With DFT (r2SCAN), we obtain for ScY₂B₄N (No. 160) a volume of 12 Å³/atom. Calculations on Li2SrCaBi2 (P-3m1) with DFT (r2SCAN) yield a volume of 28 Å³/atom. Calculations on TiAuIn intermetallic (No. 194) with DFT (r2SCAN) yield a volume of 19 Å³/atom. With DFT (r2SCAN), we obtain for the bismuth cobalt iron oxide Bi₂CoFeO₆ (No. 99) a volume of 13 Å³/atom. Calculations on BeCoTe2O6 (P21) with r²SCAN+U yield a volume of 13 Å³/atom. With r²SCAN+rVV10, we obtain for the thallium barium tantalum oxide TlBa₂TaO₆ (No. 225) a volume of 15 Å³/atom. Experimentally, Zn2BaAs2 (Pnma) has a volume of 23.19 Å³/atom (diffraction). With DFT (r2SCAN), we obtain for alpha-Zn₂BaAs₂ a volume of 23 Å³/atom. With DFT (PBE), we obtain for FeCo₂ intermetallic (No. 62) a volume of 11 Å³/atom. Experiment gives V2O5 (Pmmn) a volume of 12.80 Å³/atom (292 K, diffraction). Calculations on α-V2O5 (Pmmn) with DFT (PBEsol) yield a volume of 13 Å³/atom. With r²SCAN+rVV10, we obtain for Bi2ZnO6 (P-31m) a volume of 13 Å³/atom. When SrCeN2 (R-3m) is measured, the volume is 17.00 Å³/atom (diffraction). With DFT (r2SCAN), we obtain for the strontium cerium nitride SrCeN₂ (No. 59) a volume of 17 Å³/atom. Calculations on Mn₄NCl₅ (No. 5) with r²SCAN+U yield a volume of 20 Å³/atom. With DFT (r2SCAN), we obtain for Th₂LaO₄N (No. 44) a volume of 17 Å³/atom. With r²SCAN+rVV10, we obtain for the sodium thallium telluride NaTlTe₂ (No. 140) a volume of 31 Å³/atom. Calculations on CoCa₂O₂Br₂ (No. 156) with r²SCAN+U+rVV10 yield a volume of 19 Å³/atom. Calculations on the potassium barium molybdenum oxide KBaMo₂O₆ (No. 216) with PBE+U yield a volume of 13 Å³/atom. Calculations on the cesium indium tin selenide CsInSn₂Se₆ (No. 1) with r²SCAN+rVV10 yield a volume of 32 Å³/atom. With hybrid DFT (HSE06), we obtain for Ni6Fe3Si3O16 (C2) a volume of 10 Å³/atom. In the lab, MgSO4 (Pnma) shows a volume of 11.35 Å³/atom (293 K, diffraction). Calculations on MgSO4 (I41/amd) with DFT (PBE) yield a volume of 11 Å³/atom. Calculations on LiBaF₃ (barium lithium fluoride) (No. 194) with DFT (r2SCAN) yield a volume of 13 Å³/atom. Calculations on the zirconium beryllium boride ZrBeB (No. 187) with DFT (PBE) yield a volume of 12 Å³/atom. With r²SCANh, we obtain for the magnesium zinc beryllium selenide MgZn₂Be₃Se₆ (No. 21) a volume of 20 Å³/atom. With DFT (r2SCAN), we obtain for HfAsO₄Cl (No. 129) a volume of 17 Å³/atom. With r²SCAN+rVV10, we obtain for KSbSeS (No. 9) a volume of 31 Å³/atom.